Calculated properties

formula	space group	system	theory	remark	result	observed
(0001)-oriented trigonal MnFe₂Ni₉ surface	P3̄m1, no. 164	6.1 Å film	GGA-PBEsol	-	surface energy γ 2.46 J/m2	-
HfZrCl8	P2	-	DFT-LDA	doubtful: it includes the strain energy of another functional's geometry	formation energy -2.02 eV/atom	-
Ga4Al2Sb3As3	Cm	(010) surface, 6.3 Å film	GGA-PBE	-	ionization potential (IP) 4.69 eV	-
monoclinic SnGeS₂Se₂	Pm, no. 6	sheet, 1 layer	r2SCAN+rVV10	-	calculated band gap Eg 0.62 eV	-
(112̄0)-oriented trigonal TiNbC surface	P3m1, no. 156	6.2 Å film	GGA-PBE	-	surface energy γ 2.76 J/m2	-
rhombohedral BiSbTe₃	R3m, no. 160	-	PET-OMAD-S+D3(BJ) (machine-learned potential)	-	formation energy -0.17 eV/atom	-
(0 0 1)-oriented B1 KCl surface	-	18.7 Å film	PBE0@PBE	-	calculated minimum direct band gap 7.061 eV	bulk KCl (rock-salt, Fm-3m): band gap 8.5 eV (approximate)
four-layer hexagonal BaRuO₃	-	neutral V_Ba (site 1 of 2), 40-atom cell	GGA-PBEsol	-	average outward breathing displacement of the defect's nearest neighbours 0.018 Å; maximum change in position of a host atom 0.315 Å	-
trigonal ordered Hg₀.₂₅Zn₀.₇₅S	P3m1, no. 156	Au_Zn (site 5 of 6), 5.56% Au	TPSS	-	calculated HOMO-LUMO gap 0.000 eV	-
orthorhombic ordered GeTe₀.₅Se₀.₅	Pmc2₁, no. 26	sheet, 3 layers	rev-vdW-DF2	doubtful	cleavage energy 0.45 J/m2	-
(1 1 0)-oriented zinc-blende ZnS surface	-	3.9 Å film	GGA-PBE	-	electron affinity χ 3.31 eV	electron affinity 3.8 eV ((110) face, photoemission ionisation energy minus band gap)
triclinic TiGe₃As₄O₂	P1, no. 1	-	MACE-MPA-0 (machine-learned potential)	-	Voigt–Reuss–Hill shear modulus 14.83 GPa; VRH-averaged elastic modulus E 36.54 GPa; frequency of the highest optical mode at Γ in the computed cell 680.6 cm⁻¹; Poisson's ratio (Voigt–Reuss–Hill average) 0.232; longitudinal wave speed cL in a polycrystal 3.171 km/s; shear sound speed (polycrystalline) 1.873 km/s	-
(112̄0)-oriented trigonal GaAlNP surface	P3m1, no. 156	5.3 Å film	r²SCAN	-	calculated band gap Eg 1.41 eV	-
Rh	Fm-3m	Fe substituting for Rh, 3.7% Fe	r²SCAN	-	density of states within about 0.4 eV of the Fermi energy 1.312 states/eV per atom; spin polarization near the Fermi level 6.62 %; M_tot per cell 3.124 μ_B; largest on-site spin moment 3.312 μ_B	-
(0 0 1)-oriented orthorhombic Al₂Cu surface	Immm, no. 71	16.6 Å film	GGA-PBE	-	vacuum work function 4.16 eV	-
K2PdBr4	P4/mmm	-	GGA-PBEsol	doubtful	ε(0) 5.7	-
(0001)-oriented hexagonal close-packed Pb surface	-	8.9 Å film	GGA-PBEsol	-	vacuum work function 4.16 eV	Pb (Fm-3m): work function 3.94 eV (contact potential)
Sb₂S₂BrI	-	Se_I in a sheet, 16.7% Se	GGA-PBEsol	-	thickness d from the bottommost to the topmost atom 6.896 Å; mean distance between the dopant and its 2 nearest neighbours 2.690 Å; change in the in-plane area per atom -0.114 %	-
diamond cubic Si	-	-	GGA-PBEsol	-	average volume per atom 20.1 Å3/atom	volume 20.02 Å³/atom (300 K, diffraction)
cubic ordered Hf₀.₂₅Zr₀.₇₅N	Pm3̄m, no. 221	O_N (next to 6 Zr), 1 in 32	r²SCAN	-	lattice parameter a 4.570 Å; mean distance between the dopant and its 6 nearest neighbours 2.376 Å; ΔV_atom/V_atom 0.057 %	-
monoclinic ordered GaAs₀.₈Sb₀.₂	Cm, no. 8	Se_As (site 2 of 4), 1 in 12	DFT-LDA	doubtful	energy of substitution 0.14 eV	-
3R-MoS2	R3m	sheet, 3 layers	rev-vdW-DF2	doubtful	ionization potential (IP) 5.57 eV	MoS2 (2H monolayer, P63/mmc): ionisation energy 6.02 eV (monolayer, UPS)
monoclinic GaAl₂	C2/c, no. 15	neutral V_Al (site 2 of 2), 36-atom cell, Ga-rich	GGA-PBEsol	-	formation energy E_f 0.41 eV	-
RuCuAl4	I422	neutral Al vacancy, 24-atom cell, from the pure elements	PET-OMat-S (machine-learned potential)	-	formation energy E_f 1.56 eV	-
GeTe	-	(11-20) film, about 8 Å thick, with Cd for the outermost Ge	rev-vdW-DF2	-	mean nearest-neighbor separation 2.797 Å; thickness d from the bottommost to the topmost atom 7.049 Å; distance from a substituent to the closest unsubstituted atom of the slab 2.802 Å	-
(1 1 0)-oriented B1 HfC surface	-	13.0 Å film	r²SCAN	-	vacuum work function 3.59 eV	HfC (Fm-3m): work function 4.63 eV
monoclinic HfZrTaSe₆	Cm, no. 8	sheet, 1 layer	PBE+D3(BJ)	-	mean nearest-neighbor separation 2.633 Å; thickness d from the bottommost to the topmost atom 3.282 Å; lattice parameter a 3.633 Å; lattice constant b 18.92 Å	-
(1 1 1)-oriented L12 AuCu₃ surface	-	4.3 Å film	GGA-PBEsol	doubtful: the k-mesh, or the interpolation on it, may be too coarse	surface energy γ 1.39 J/m2	-
monoclinic Ba₃SrO₂I₄	Cm, no. 8	-	MACE-MPA-0 (machine-learned potential)	-	incompressibility 23 GPa	-
rhombohedral Ga₂Al₂SbAs₃	R3m, no. 160	-	GGA-PBEsol	-	effective mass of electrons 0.04 mₑ	-
tetragonal RbKTc₂O₈	I4̄, no. 82	-	revPBE	-	formation energy -1.76 eV/atom	-
(0001)-oriented hexagonal Pt₃In₂ surface	P6₃/mmc, no. 194	6.9 Å film	PET-OMat-S (machine-learned potential)	-	surface energy γ 0.68 J/m2	-